First-principles data

Rh2GeSb (Pmc21) was studied in optB86b-vdW, where its formation energy equals -0.5 eV atom⁻¹.
C2BrNO (P-1, triclinic) was studied in HSE06+D3, where its theoretical lowest direct bandgap equals 4.589 eV.
Within HISS, GaRhSr (P4/nmm, tetragonal) (+0.75% (001) biaxial strain) is found to have a density of states within about 0.2 eV of the Fermi energy of 0.131 states/eV per atom, an energy relative to the unstrained structure of 1.233 meV/atom and a mean in-plane stress (negative in compression) of 1.052 GPa.
Ta2Mg2O7 (C2/m, monoclinic) was studied in HSE03+SOC, where its theoretical lowest direct bandgap equals 5.528 eV.
Within HSE, rhombohedral LaFeO3 (R-3c) (+1.2% biaxial strain in the (0001) plane) is found to have a maximum local spin moment of 4.197 μB. When unstrained LaFeO3 (Pnma) is measured, the ordered moment is 4 μB (for Fe, 290 K, neutron powder diffraction).
Al3As2N (Cmc2_1, orthorhombic) was studied in r²SCAN, where its mean As–neighbor distance (4 nearest neighbors) equals 2.449 Å.
Within r²SCAN, half-Heusler IrTaGe is found to have a bulk elastic modulus of 217 GPa.
Within GAM, NaLuP2O6 (R3) is found to have an electron effective mass of 1.11 m_0.
Within GGA-PBEsol, AlIrW6 (Pm-3, cubic) is found to have a bulk elastic modulus of 303 GPa.
Within r²SCAN, ordered RbAuSe0.5Te0.5 (Amm2, orthorhombic) is found to have an average volume per atom of 36 Å3/atom.
Within GGA-PBEsol, AuScO2 (R-3m, rhombohedral) (+2% (0001) biaxial strain) is found to have an energy relative to the unstrained structure of 6.638 meV/atom and a mean in-plane stress (negative in compression) of 3.982 GPa.
BaSb2O6 (P4/mmm, tetragonal) was studied in r²SCAN, where its formation energy equals -1.8 eV atom⁻¹.
AlLiIrZr (F-43m, cubic) was studied in HSE12s, where its average volume per atom equals 15 Å3/atom.
WCaO4 (I4_1/a, tetragonal) (uniaxially strained by +2% along [001], zero transverse strain) was studied in r²SCAN, where its static dielectric constant κ equals 10. As measured, unstrained WCaO4 (I41/a) has a static permittivity of 10.7 (powder, microwave permittivity measurement).
ordered LiLuS0.5Te1.5 (C2, monoclinic) was studied in MACE-MPA-0 (machine-learned potential), where its formation energy equals -1.2 eV atom⁻¹.
Zn2PdNb (P4/mmm, tetragonal) was studied in rVV10 (remark: doubtful: it relaxed to a cell whose proportions differ from the given one's by over 8%), where its density of states within about 0.2 eV of the Fermi energy equals 0.441 states/eV per atom and its mean magnitude of the group velocity on the Fermi surface equals 4.669 10⁵ m/s.
Within GGA-PBEsol, Al4NbTi (F-43m, cubic) is found to have a VRH Poisson's ratio of 0.202, a polycrystalline longitudinal sound velocity of 7.750 km s⁻¹, a transverse elastic wave velocity in the polycrystal of 4.738 km s⁻¹ and a θD^el of 622.9 K.
Within HSE, L12 Ni3Pd (Pm-3m) is found to have a bulk elastic modulus of 131 GPa.
Within r²SCAN+rVV10, SbAlSe3 (R3m, rhombohedral) is found to have a formation energy of -0.6 eV atom⁻¹.
AuSr2N (R3m, rhombohedral) was studied in GGA-PBEsol (remark: without LO-TO splitting), where its highest-frequency Γ mode without LO–TO splitting equals 362 cm⁻¹.
Ir4Ru (R-3m, rhombohedral) was studied in LDA, where its average volume per atom equals 14 Å3/atom.
Within MACE-MPA-0 (machine-learned potential), ZnCu2Sc3 (P4/mmm, tetragonal) (uniaxially strained by -0.5% along [110]) (remark: without LO-TO splitting) is found to have a highest-frequency Γ mode without LO–TO splitting of 166 cm⁻¹.
PdPtTe4 (P-3m1, trigonal) was studied in r²SCAN, where its phonon-limited in-plane resistivity ρab at room temperature equals 26.78 micro-ohm cm, its phonon resistivity ρph parallel to c at room temperature equals 29.36 micro-ohm cm, its λ equals 0.464 and its electron mean free path (EMFP) at room temperature equals 6.973 nm.
Cs2Ag2TiSe4 (C222) was studied in rMS-RPBEl, where its average volume per atom equals 33 Å3/atom.
Within HSEsol, Cu2Pd3Mg (P-3m1, trigonal) is found to have a density of states within about 0.2 eV of the Fermi energy of 0.157 states/eV per atom.
Mg5CdPt4Au2 (I4/mmm) was studied in r²SCAN (remark: without LO-TO splitting), where its highest-frequency Γ mode without LO–TO splitting equals 315 cm⁻¹.
ordered In0.8Al0.2Sb0.6P0.4 (Cm, monoclinic) was studied in r²SCAN, where its average volume per atom equals 30 Å3/atom.
SnZnS2 (C2/m, monoclinic) was studied in PET-OMat-S (machine-learned potential), where its bulk elastic modulus equals 45 GPa.
Within r²SCAN, Cu2BaGeS4 (P3_121, trigonal) (pressurized to 2 GPa) is found to have a unit cell dimension a of 6.164 Å, a unit-cell edge length c of 15.32 Å, a mass density of 4.598 g/cm³, a mean nearest-neighbour (NN) spacing of 2.356 Å, a minimum first-shell distance around Ba of 3.124 Å and a maximum distance from Ba to its first-shell neighbors of 3.955 Å. Measurements on Cu2BaGeS4 (P3121) at ambient pressure find a = 6.209 Å (single crystal, 296 K, single-crystal X-ray diffraction). Measurements on Cu2BaGeS4 (trigonal) at ambient pressure find a density of 4.432 g/cm³ (single crystal, calculated from X-ray cell).
SrAl2O4 (P21/m) was studied in SevenNet-0 (machine-learned potential), where its bulk elastic modulus equals 137 GPa.
In2Cu3Te2 (R-3m, rhombohedral) was studied in AM05 (remark: doubtful: it includes the strain energy of another functional's geometry), where its formation energy equals 0.0 eV atom⁻¹.
Within GGA-PBEsol, Cu3Ni (P4/mmm, tetragonal) is found to have a density of states within about 0.2 eV of the Fermi energy of 0.588 states/eV per atom, a mean magnitude of the group velocity on the Fermi surface of 4.799 10⁵ m/s, an orientationally averaged unscreened plasma frequency of 6.413 eV, an in-plane Drude plasma frequency of 6.441 eV, a c-axis unscreened plasma energy of 6.358 eV and a product of resistivity and electron mean free path, averaged over directions of 7.033 10⁻¹⁶ Ω m².